Computed values

formula & space group & system & functional & remark & highest-frequency Γ mode without LO–TO splitting [cm⁻¹] & experiment \\
\hline
TaNbP2 & Imm2 & -2% biaxial strain in the (010) plane & r²SCAN & without LO-TO splitting & 413 & - \\
Li4AgInGe2 & R-3m & - & PET-OMat-S (machine-learned potential) & without LO-TO splitting & 350 & - \\
zinc-blende CdS & #216 & - & PBE & without LO-TO splitting & 218 & CdS (F-43m): highest zone-centre phonon 246 cm⁻¹ (film, 4.1 nm, 100 K, in situ resonant Raman) \\
CdZn2Al2O6 & R3m & - & MACE-MPA-0+D3(BJ) (machine-learned potential) & without LO-TO splitting & 673 & - \\
Te-I & - & under uniaxial strain of +1.2% in the [0001] direction & PET-MAD-S 1.6 (machine-learned potential) & without LO-TO splitting & 136 & unstrained Te (P3221): highest zone-centre phonon 142 cm⁻¹ (Raman) \\
ferroelectric TaLiO3 & - & +2.4% biaxial strain parallel to (0001) & r²SCAN & without LO-TO splitting & 910 & - \\
orthorhombic ordered SnS0.8Se0.2 & #71 & - & MACE-MPA-0 (machine-learned potential) & without LO-TO splitting & 233 & - \\
rhombohedral RuBiO3 & #161 & - & PET-OMat-S (machine-learned potential) & without LO-TO splitting & 527 & - \\
CdZn3Se2Te2 & Pm & - & MACE-MPA-0 (machine-learned potential) & without LO-TO splitting & 196 & - \\
rhombohedral TaLaO4 & #166 & - & PBE & without LO-TO splitting & 684 & TaLaO4 (P21/c): highest zone-centre phonon 832 cm⁻¹ (polycrystal, 97.5% dense, infrared reflectivity fit) \\
ordered Hf0.5Zr0.5Se2 & - & 2D sheet, +3% uniaxial strain along the shortest lattice vector & LDA & without LO-TO splitting & 240 & - \\
cubic FeNi & #221 & - & PBE & without LO-TO splitting & 208 & - \\
L12 Ni3Pt & - & lattice parameters set to PtCu3 values & SevenNet-0 (machine-learned potential) & without LO-TO splitting & 214 & - \\
tetragonal WZrO5 & #107 & - & PET-MAD-S 1.6 (machine-learned potential) & without LO-TO splitting & 1031 & - \\
tetragonal ZnPtY2 & #123 & - & BLYP & without LO-TO splitting & 181 & - \\
cubic Hf2Co & #225 & - & PBEsol & without LO-TO splitting & 211 & - \\
hcp Rh & P63/mmc & - & PET-OMAD-S (machine-learned potential) & without LO-TO splitting & 244 & - \\
rhombohedral ordered Mg0.5Zn0.5O & #166 & +2% strain along the [0001] axis, no transverse cell relaxation & PBEsol & without LO-TO splitting & 602 & - \\
tetragonal TiPbO3 & #99 & +3% biaxial (110) strain at constant perpendicular cell length & PBEsol & without LO-TO splitting & 698 & unstrained TiPbO3 (tetragonal perovskite, P4mm): highest zone-centre phonon 626.8 cm⁻¹ (ceramic, 300 K, unpolarised Raman) \\
CaF2 & Fm-3m & +2% biaxial strain in the (001) plane, other dimensions held & SevenNet-0+D3(BJ) (machine-learned potential) & without LO-TO splitting & 300 & unstrained CaF2 (fluorite, Fm-3m): highest zone-centre phonon 320 cm⁻¹ (Raman spectroscopy) \\
B2 AlRu & - & under 2 GPa pressure & LDA & without LO-TO splitting & 330 & - \\
orthorhombic VTiZrSi3 & #38 & - & PET-OMat-S (machine-learned potential) & without LO-TO splitting & 373 & - \\
CH & P-3m1 & +3% shear strain between [11-20] and [1-100] & PBE+D3(BJ) & without LO-TO splitting & 2913 & - \\
hexagonal Ca3BAsO3 & #194 & - & PBE & without LO-TO splitting & 1255 & - \\